Calculated properties

crystal & space group & case & method & remark & result & expt. \\
\hline
CaMn2O5 & Pmmn & - & M06-SX & - & computed smallest direct gap 2.189 eV; largest spin moment on one atom 2.976 μB & - \\
Cl2 Cs2 F4 Hf1 & C2/m & - & HSE06 & - & computed smallest direct gap 6.963 eV & - \\
PNi2GaO6 & R3 & - & evGW0@r²SCAN & - & computed smallest direct gap 4.014 eV & - \\
Sn1 Te4 Y2 & Cm & - & revM06 & - & computed smallest direct gap 2.616 eV & - \\
Al1 Ga1 O3 & C2/c & - & r²SCAN & - & computed smallest direct gap 3.881 eV & Al1 Ga1 O3 (alloy, R-3c): band gap = 6.45 eV (film, XPS energy-loss onset) \\
C$_{14}$H$_{18}$Br$_{2}$At$_{2}$N$_{2}$ & P$\bar{1}$ & uniaxially strained by +1.5% along [100] & optB86b-vdW & - & computed smallest direct gap 2.375 eV & - \\
Ba1 P3 & P2$_{1}$/c & - & revPBE0 & - & computed smallest direct gap 2.971 eV; median energy of the optical transitions 5.712 eV & - \\
As1 Ca1 S3 & R$\bar{3}$ & in the CaPS$_{3}$ lattice & LDA & - & computed smallest direct gap 1.997 eV & - \\
Mg14 O24 Si5 & Pbam & under biaxial strain of -1% in the (001) plane & PBEsol & - & computed smallest direct gap 4.950 eV & - \\
Bi2 Cs1 K4 Li1 & P3m1 & - & PBEsol & doubtful: the gap is so narrow that the bands may be crossed or inverted & computed smallest direct gap 0.203 eV & - \\
Cd2 Pb2 Se5 Sn1 & P$\bar{1}$ & at 4 GPa & HSE12s & - & computed smallest direct gap 1.310 eV & - \\
H2 La1 Lu1 O2 S2 & Pm & - & PBEsol & - & computed smallest direct gap 2.769 eV & - \\
Ba2SrHf3O9 & P4/mmm & at 3 GPa & r²SCAN & - & computed smallest direct gap 4.489 eV & - \\
ordered InTe$_{0.5}$Se$_{0.5}$ & Fmmm & under biaxial strain of -0.75% in the (010) plane & HSE06 & - & computed smallest direct gap 0.303 eV; energy relative to the unstrained cell 0.633 meV/atom; mean in-plane stress, positive in tension -0.412 GPa & - \\
C4H10N4S2 & P21/c & - & r²SCAN+D3(BJ)-ATM & - & computed smallest direct gap 3.779 eV & - \\
Al1 Lu3 Te6 & R$\bar{3}$ & - & r²SCAN & - & computed smallest direct gap 1.470 eV & - \\
Fe2 K6 O5 & Cm & - & PBEsol0 & - & computed smallest direct gap 3.519 eV; largest spin moment on one atom 3.566 μB & - \\
SrCa2NP & P4/mmm & - & HSEsol & - & computed smallest direct gap 1.116 eV & - \\
monoclinic strontium monoaluminate & - & under biaxial strain of -1% in the (100) plane & HSE06 & - & computed smallest direct gap 6.091 eV & unstrained SrAl2O4 (P21): band gap = 6.5 eV \\
Cs2 Hg1 Te2 & C2/m & - & HSE06 & - & computed smallest direct gap 2.410 eV & - \\
C$_{26}$H$_{10}$F$_{2}$N$_{4}$S$_{2}$ & P$\bar{1}$ & at 1 GPa & HSE06+D3 & - & computed smallest direct gap 0.968 eV & - \\
Ba1 Cr2 O5 & Pmmn & - & HSE06 & - & computed smallest direct gap 2.809 eV; hole mass (harmonic mean over directions) 2.224 m_e; largest spin moment on one atom 1.645 μB & - \\
C8H6CrSe4 & P-1 & - & GW (G₀W₀@r²SCAN) & - & computed smallest direct gap 2.873 eV & - \\
BaNb2O6 & Pmma & -1.6% biaxial strain in the (010) plane & TPSSh & - & computed smallest direct gap 3.343 eV & unstrained BaNb2O6 (C2221): band gap = 3.84 eV (powder, diffuse reflectance) \\